Simulation summary

formula & space group & case & functional & volume [Å³ per atom] & lab value \\
\hline
Al₃NiRu & I4mm & - & PET-OMat-S (machine-learned potential) & 13.3 & - \\
MoHf & Cmmm & - & PBE & 18.4 & - \\
Ni₂CoIrSi₈ & R3m & at 6 GPa & PBE & 13.3 & - \\
Zn₆SeTe₅ & P3̄m1 & - & PBEsol & 21.9 & - \\
rock-salt AgCl & Fm-3m & at 4 GPa & PBEsol & 19.0 & AgCl (Fm-3m) at ambient pressure: volume = 21.33 Å³/atom (diffraction) \\
NbMoN₂ & P4/mmm & - & MACE-MPA-0 (machine-learned potential) & 10.8 & - \\
ordered Sn₀.₅Si₀.₅O₂ & F222 & -1% biaxial strain in the (001) plane & rigid-ion Morse (force field) & 18.1 & - \\
InGaSe3 & R32 & - & r2SCAN & 23.7 & - \\